HSE gives LiNaAl$_{2}$Se$_{4}$ (Amm2, No. 38) a computed electronic band gap of 2.82 eV.
optPBE-vdW predicts that V$_{3}$S$_{3}$Se$_{2}$Te (P3m1, No. 156) has an average DOS within approximately ±0.2 eV of the Fermi level of 0.506 states/eV per atom, a spin polarization near the Fermi level of -40.67 % and a maximum local spin moment of 0.905 μ_B.
SOGGA gives NbNi$_{2}$ (Immm, No. 71) a lowest ω$_{opt}$(Γ) (< 0 if imaginary) of 172.2 1/cm.
CHGNet 0.3.0 (machine-learned potential) gives alpha-WB (I41/amd) (at 10 GPa) an average volume per atom of 10.2 Å³ per atom. In experiments on WB (I41/amd) at ambient pressure, the volume is 10.27 Å³/atom (diffraction).
rSCAN gives NbSiSe (P4/nmm, No. 129) (biaxial ε$_{∥}$ = -0.8%, (001) plane) an average DOS within approximately ±0.2 eV of the Fermi level of 0.395 states/eV per atom.
BEEF-vdW gives Ni$_{5}$AgIn$_{9}$ (P31m, No. 157) an average DOS within approximately ±0.4 eV of the Fermi level of 0.309 states/eV per atom.
GGA-PBEsol gives Hf4GaS8 (F-43m) an average DOS within approximately ±0.4 eV of the Fermi level of 0.401 states/eV per atom, a G$_{H}$ of 25.07 GPa, a VRH Young's modulus of 64.61 GPa, an elastic constant C$_{11}$ of 85.25 GPa, an elastic constant C$_{12}$ of 33.81 GPa and an elastic constant C$_{44}$ of 24.64 GPa.
PBEsol+DMFT predicts that Co$_{4}$Ni$_{3}$Ga (I4/mmm, No. 139) (biaxial ε$_{∥}$ = +0.5%, (001) plane) has a maximum dynamically screened moment of a d shell in the paramagnetic state of 0.894 μ_B, a maximum equal-time d-shell moment of 1.618 μ_B and a quasiparticle mass enhancement of 2.353.
MACE-MPA-0 (machine-learned potential) gives gadolinium copper oxide (Gd$_{2}$CuO$_{4}$) (I4/mmm, No. 139) (uniaxially strained by -2.4% along [100]) an average volume per atom of 12.9 Å³ per atom. Experimentally, unstrained Gd2CuO4 (I4/mmm) has a volume of 12.75 Å³/atom (diffraction).
r²SCAN predicts that Mo$_{2}$GaSi (P6$_{3}$/mmc, No. 194) has a density ρ of 7.468 g/cm3, a mean nearest-neighbor separation of 2.468 Å, a unit-cell edge length a of 3.513 Å, a lattice constant c of 12.06 Å and an average Mo-site bond length (6 nearest neighbors) of 2.533 Å.
r²SCAN+rVV10 predicts that Fe3S4 (C2/m) has an average DOS within approximately ±0.2 eV of the Fermi level of 0.455 states/eV per atom, a spin polarization near the Fermi level of -13.82 % and a maximum local spin moment of 1.131 μ_B. Measurements on Fe3S4 (Fd-3m) find an ordered moment of 3.25 μB (for Fe, 10 K, neutron powder diffraction).
GGA-PBEsol predicts that Re5Fe3 (Cmmm) has a lowest ω$_{opt}$(Γ) (< 0 if imaginary) of 86.64 1/cm.
PET-OMat-S (machine-learned potential) predicts that Co$_{5}$Pd (P$\bar{3}$m1, No. 164) has a ΔH$_{f}$ of 0.07 eV per atom.
MVS gives CsRbBi3 (Fmmm) (on the lattice of CsKBi3) an average DOS within approximately ±0.2 eV of the Fermi level of 0.131 states/eV per atom.
GGA-PBEsol gives Ti$_{4}$AlSnC$_{2}$ (P$\bar{6}$m2, No. 187) an average DOS within approximately ±0.2 eV of the Fermi level of 0.352 states/eV per atom.
GGA-PBEsol predicts that Ti4C3O (R-3m) has an average volume per atom of 9.9 Å³ per atom.
HSE predicts that Ca$_{3}$V$_{2}$O$_{7}$ (I4/mmm, No. 139) (remark: doubtful: it includes the strain energy of another functional's geometry) has a ΔH$_{f}$ of -2.79 eV per atom.
HSE gives V$_{8}$Ge (I4/mmm, No. 139) a computed electronic band gap of 0.00 eV.
r²SCAN+D3(BJ) predicts that C$_{5}$H$_{3}$ClN$_{2}$O$_{2}$ (P1, No. 1) (at p = 4 GPa) has a harmonic mean of the directional hole effective masses of 4.430 m_0 and a median optical transition energy of 6.356 eV.
rVV10 predicts that carbon bisulfide (CS$_{2}$) (Cmce, No. 64) (at p = 0.5 GPa) (remark: doubtful) has a harmonic mean of the directional hole effective masses of 0.935 m_0.
GGA-PBEsol gives UAu$_{2}$ (Cmmm, No. 65) (biaxial ε$_{∥}$ = +1%, (001) plane) a net magnetic moment μ of 0.00 μ_B/atom.
r²SCAN predicts that CoCuAl$_{5}$ (R3m, No. 160) has a net magnetic moment μ of 0.13 μ_B/atom.
SCAN predicts that Hf$_{2}$InSi$_{2}$ (Immm, No. 71) has an average DOS within approximately ±0.2 eV of the Fermi level of 0.359 states/eV per atom.
r²SCAN gives Sc$_{4}$Ru$_{3}$Pd (I4$_{1}$/amd, No. 141) (remark: doubtful) a configurational energy (P4/mmm ordering taken as zero) of 0.112 meV atom⁻¹.